We ran r²SCAN+D3(BJ) on TiSe2 in R-3m (at 4 GPa) and found that its DOS within ~0.2 eV of E_F is 0.259 states/eV per atom and its average v_F is 4.017 10⁵ m/s.
We ran DFT (r2SCAN) on CaCrCoC2 (calcium chromium cobalt carbide) in I-4m2 (parallel (FM) spin order) (remark: doubtful) and found that its average volume per atom is 12.3 Å³ per atom.
When Rb2SrF2I2 in I4/mmm is calculated with DD-r²SCANH, the calculated E_g^dir is 6.648 eV.
We ran DFT (PBEsol) on RuCu3Al3 intermetallic in R3m (ε_[11-20] = +1%, uniaxial) and found that its average volume per atom is 13.3 Å³ per atom.
When Sc4AuAg2Al intermetallic in R-3m is calculated with DFT (r2SCAN), the density is 6.526 g cm⁻³, the mean nearest-neighbour distance is 2.887 angstrom, the cell length a is 4.811 angstrom, the lattice constant c is 23.60 angstrom and the ⟨d_NN⟩ (Al site, 14-fold coordination) is 3.119 angstrom.
We ran DFT (PBEsol) on AlIrLi2 intermetallic in I4/mmm and found that its formation energy is -0.27 eV per atom.
When Ba2SrInO in P4/mmm is calculated with DFT (r2SCAN), the DOS within ~0.2 eV of E_F is 0.685 states/eV per atom, the modulus of rigidity (Hill average) is 21.16 GPa, the modulus of elasticity (Hill average) is 53.15 GPa, the c11 is 58.62 GPa, the c12 is 15.35 GPa and the c13 is 30.01 GPa.
We ran DFT (PBEsol) on La2Al2Pb3Ge (lanthanum aluminum lead germanide) in P3m1 (ε_[11-20] = +1.6%, uniaxial) and found that its cell length a is 4.828 angstrom, its lattice constant c is 10.80 angstrom, its density is 7.717 g cm⁻³, its mean nearest-neighbour distance is 2.930 angstrom, its shortest Pb–X distance (X in the first shell) is 2.804 angstrom and its maximum first-shell bond length around lead is 2.867 angstrom.
We ran r²SCAN+rVV10 on WMo2Se6 (tungsten molybdenum selenide) in P-6m2 and found that its average volume per atom is 21.3 Å³ per atom.
Measurements on unstrained MgSiP2 (I-42d) find a band gap of 2.2 eV. We ran WC on chalcopyrite MgSiP2 (ε_[100] = +0.5%, uniaxial) and found that its calculated E_g^dir is 1.192 eV.
We ran DFT-LDA on L12 TiPd3 in Pm-3m (+2.4% biaxial strain in the (111) plane, other dimensions held) (remark: doubtful: the average over energy may be far from the value at the Fermi level itself, and can even change the other way) and found that its DOS within ~0.2 eV of E_F is 0.615 states/eV per atom and its average v_F is 1.992 10⁵ m/s.
We ran DFT (r2SCAN) on MgTaVO6 (magnesium tantalum vanadium oxide) in Cm (remark: doubtful) and found that its electron band mass is 2.49 m_0.